According to r2SCANh, cubic double perovskite barium yttrium niobate has a calculated band gap of 4.38 eV. In the lab, Ba2YNbO6 (Fm-3m) shows a band gap of 3.8 eV (powder, diffuse reflectance).

At the GGA-PBE level, Bi2O5Ti (Cmc21) shows a V/N of 16.3 A^3/atom.

At the r2SCAN+U level, Be2Cr3F13 (R-3m) shows a crystallographic density Dx of 2.03 g/cm3 and a ΔE vs. competing phases of 29 meV/atom.

At the r2SCAN+U level, K3Ni2F7 (I4/mmm) shows a ΔHf of -2.73 eV per atom.